Simulation summary

Within PBEsol, harmonic, HfPdAu2 [#31] (element: Au) is found to have a lowest optical phonon at Γ (negative if imaginary) by PBEsol of 61 cm⁻¹, a highest phonon at Γ without the LO shift by PBEsol of 174 cm⁻¹, a lowest phonon among the waves that double the cell (negative if imaginary) by PBEsol of 43 cm⁻¹, a most imaginary phonon (negative, or 0 if there is none) by PBEsol of 0 cm⁻¹, a top of the phonon spectrum by PBEsol of 178 cm⁻¹ and a mean phonon frequency by PBEsol of 115 cm⁻¹.

Within Boltzmann equation in r²SCAN, CsWO2(AsO4) [#70] (temperature: 300) is found to have a mean lattice thermal conductivity in r2SCAN at 300 K of 0.87 W/(m K), a lattice thermal conductivity in its worst direction at 300 K by the Boltzmann equation in r2SCAN of 0.67 W/(m K), a ratio of the best direction's lattice thermal conductivity to the worst's at 300 K by the Boltzmann equation in r2SCAN of 1.58, a mean width of the phonons, as a share of their frequency, at 300 K by the Boltzmann equation in r2SCAN of 5.1 % and a share of the lattice thermal conductivity that is tunnelling between modes at 300 K by the Boltzmann equation in r2SCAN of 42 %.

Within r2SCAN, LaCo4B4 [#86] is found to have a formation energy of -0.36 eV per atom.

hexagonal Li2O2 [#194] was studied in optB86b-vdW, where its magnetic moment equals 0.00 μB per atom.

ThTe2I2 [C2/m] was studied in r²SCAN+rVV10, where its magnetic moment equals 0.00 μB per atom.

Within r²SCAN, of the electrons alone, at long wavelengths, HF [Cmc21] is found to have a refractive index of 1.330 and a birefringence of 0.132.

Within HSE06, MgZn3O4 [#221] is found to have a least vertical distance from the electrons' band to the next, near its edge, in HSE06, up to 5 eV of 3.30 eV.

Within LDA, hexagonal LaBr3 is found to have a depth of absorption at 30.4 nm by TDDFT of 61.7 nm, a depth of absorption at 58.4 nm by TDDFT of 11.8 nm, a reflectance at 30.4 nm by TDDFT of 0.64 %, a reflectance at 58.4 nm by TDDFT of 4.4 % and a depth of absorption at 30.4 nm over that at 58.4 nm of 5.2.

Within r²SCAN, of the electrons alone, BaSrBr4 [#26] is found to have a birefringence of 0.007 and a refractive index of 1.864.

Zr2S3 [#12] was studied in r²SCAN, for the best-conducting or the mean polarisation, where its energy of the lowest plasmon for the best-conducting or the mean polarisation equals 20.14 eV.

KMoO3F [#11] was studied in r2SCAN, where its electronic permittivity by r2SCAN equals 2.94.

Within r2SCAN, Mo2GaC MAX phase [P63/mmc] is found to have a volume of 13.2 Å³ per atom.

Within r2SCAN, MgPdAg [#65] is found to have a volume of 16.3 Å³ per atom.

K3WOHS4 [Pmn21] was studied in HSE06, where its theoretical band gap equals 3.27 eV.

Within r2SCAN, MgBe4S5 [#36] (remark: without LO-TO splitting) is found to have a highest zone-center phonon of 596 cm⁻¹.

Within r²SCAN, from the optical spectrum, K3Au5Cd2 [#65] is found to have a plasma energy of the free electrons of 3.54 eV.

BiAlTe3 [#186] was studied in r²SCAN+D4, where its depth of the polar well equals 129.3 meV per atom.

SnS2 [#122] was studied in HSE06, where its theoretical band gap equals 2.79 eV. Experiment gives SnS2 (berndtite, P-3m1) a band gap of 2.1 eV.

Within PBEsol, La3Al2Si2 [#71] (remark: the magnetic order is undecided) is found to have a magnetic moment of 0.06 μB per atom.

CaCN2 [#166] was studied in G₀W₀@r²SCAN (without spin-orbit coupling, for such light atoms), where its theoretical least direct gap by G0W0 with spin-orbit coupling equals 6.66 eV and its theoretical excess of the least direct gap over the band gap by G0W0 with spin-orbit coupling equals 0.70 eV.

Ba2PbO3 [#150] was studied in r²SCAN+rVV10, where its formation energy equals -2.26 eV per atom.

ScPS4 [P4/nbm] was studied in r²SCAN+D4 (remark: without LO-TO splitting), where its highest zone-center phonon equals 578 cm⁻¹.

Within r²SCAN+rVV10, LaB3O6 [#15] (remark: without LO-TO splitting) is found to have a highest zone-center phonon of 1431 cm⁻¹.

MgAg5Zn4 [#4] was studied in r²SCAN, from the optical spectrum, where its plasma energy of the free electrons equals 4.44 eV.

BiSb [#166] was studied in r2SCAN, where its width of the hyperbolic range of photon energy equals 0.00 eV, its chroma C* equals 4, its lightness L* equals 86, its redness a* equals -2, its yellowness b* equals -4 and its least plasma energy over polarisations equals 1.98 eV.

CsTa(PO4)2 [#11] (gap: G0W0) was studied in the Bethe-Salpeter equation (on r²SCAN's bands), where its binding energy of the lowest singlet exciton by the Bethe-Salpeter equation equals 1.332 eV, its height of the first bright exciton above the lowest singlet equals 47 meV, its separation of the lowest singlet from the first that isn't dark equals 47 meV, its total oscillator strength of the first bright exciton equals 0.23 per nm³, its best-polarised oscillator strength of the first bright exciton equals 0.7 per nm³ and its height of the lowest singlet exciton above the lowest triplet equals 285.9 meV.

Within r²SCAN+rVV10, KInBr2 [#166] is found to have a magnetic moment of 0.00 μB per atom.

MgMn3S4 [#221] was studied in HSE06, where its theoretical least direct gap equals 3.30 eV.

PbSeO3 [P21/m] was studied in HSE06, of the electrons alone, at long wavelengths, where its birefringence equals 0.132 and its refractive index equals 1.997. In the lab, it shows a refractive index of 2.12 (mineral optics).

Within time-dependent r²SCAN, LiCl [#136] is found to have a main peak of electron energy loss by TDDFT of 18.9 eV.

La3Th [#11] was studied in r²SCAN+rVV10, where its density equals 7.76 g/cm³, its energy above competing phases equals 78 meV/atom, its cohesive energy equals 4.68 eV/atom and its states at Fermi level equals 1.34 per eV per atom.

NaDyTi2O6 [#11] was studied in r2SCAN (remark: without LO-TO splitting), where its highest zone-center phonon equals 812 cm⁻¹.